Compound & Space group & System & Functional & Remark & Total magnetic moment per atom [μ_B/atom] & lab value \\
\hline
MnS2 & P-3m1 & +1.2% biaxial strain in the (0001) plane & rev-vdW-DF2 & - & 0.9 & - \\
half-Heusler VCoSb & - & tetrahedral spin order & HSE06 & - & 0.0 & VCoSb (C1_b half-Heusler, F-43m): saturation moment per atom 0.06 μB \\
NbCoNiAl & F$\bar{4}$3m & (001) in-plane biaxial strain of -1.5%, no out-of-plane cell relaxation & revTPSS & - & 0.3 & - \\
Mn2Pd3 & I4/mmm & spins parallel & WC & - & 1.8 & - \\
NiCu & Pm$\bar{3}$m & - & LDA (VWN) & - & 0.1 & - \\
Fe$_{3}$Rh$_{5}$ & P4/mmm & - & BEEF-vdW & - & 0.9 & - \\
Mg$_{3}$MnO$_{4}$ & Pmmm & - & PBEsol & - & 0.0 & - \\
Al$_{5}$MoRh$_{4}$ & P4/mmm & at the lattice parameters of Ti$_{5}$MoRh$_{4}$ & PBEsol & - & 0.1 & - \\
Mn$_{6}$BGe$_{2}$ & P$\bar{6}$2m & under uniaxial strain of +1.5% in the [11$\bar{2}$0] direction & r2SCAN & - & 2.1 & - \\
MnCo$_{8}$Pt$_{2}$Pd & Amm2 & - & HSE06 & - & 1.8 & - \\
B2 CoFe & Pm$\bar{3}$m & - & optB86b-vdW & - & 2.2 & saturation moment per atom 2.42 μB (magnetization) \\
Nb$_{3}$MnFe$_{2}$ & P4/mmm & - & LDA & - & 0.3 & - \\
Fe2Ni5Pd5 & Pmm2 & Pmm2 order with 67% unlike pairs & PBEsol & - & 0.9 & - \\
Pt$_{6}$NiBi & P4/mmm & - & AM05 & - & 0.2 & - \\
Co6PtGe4 & P3m1 & +3% biaxial strain in the (0001) plane, other dimensions held & TASK & - & 0.7 & - \\
HgCoC$_{4}$N$_{4}$Se$_{4}$ & I$\bar{4}$ & +1.6% biaxial strain parallel to (001) & HSE06 & - & 0.2 & - \\
Sc$_{3}$Co$_{2}$Ga & P4/mmm & FM & WC & - & 0.1 & - \\
RbRuO$_{3}$ & P2$_{1}$/c & - & r2SCAN & not the ground state; doubtful & 0.2 & - \\
FePd$_{2}$Ni & P2/m & pressure: 12 GPa & PBEsol & - & 1.1 & - \\
Fe$_{6}$Sc$_{2}$N & P4/mmm & - & r2SCAN & - & 1.3 & - \\
MnCo$_{3}$ & P6$_{3}$/mmc & - & PBEsol & doubtful & 0.5 & Co0.75Mn0.25 (alloy, Fm-3m): saturation moment per atom 0.5 μB (magnetisation) \\
SrRuTeO$_{6}$ & P312 & - & r2SCAN & - & 0.2 & - \\
Rb3ReH6 & Fm-3m & - & r2SCAN & - & 0.2 & - \\
K$_{3}$CrO$_{8}$ & I$\bar{4}$2m & - & PBEsol & - & 0.1 & - \\
HfVF6 & I4/mmm & - & r2SCANh & - & 0.0 & - \\
Ba$_{2}$CrNbO$_{6}$ & Fm$\bar{3}$m & under uniaxial strain of -1.6% in the [111] direction & PBEsol & not the ground state & 0.3 & - \\
CrPtF$_{6}$ & P$\bar{1}$ & opposite spins on successive (100) layers & r2SCAN & - & 0.1 & - \\
Na$_{3}$K$_{3}$Zn$_{2}$NiO$_{6}$ & P31m & - & r2SCAN & - & 0.2 & - \\
VMnCoNi & Pmmm & - & r2SCAN & doubtful: it relaxed to a cell whose proportions differ from the given one's by over 8% & 0.7 & - \\
calcite-type FeBO$_{3}$ & R$\bar{3}$c & under uniaxial strain of -2% in the [0001] direction & PBEsol & - & 0.0 & - \\
W$_{5}$Ta$_{4}$Co & P4/mmm & - & SOGGA11 & - & 0.1 & - \\
Cs$_{2}$LiCrH$_{6}$ & P$\bar{3}$m1 & at the lattice parameters of Rb$_{2}$LiCrH$_{6}$ & LDA & - & 0.3 & - \\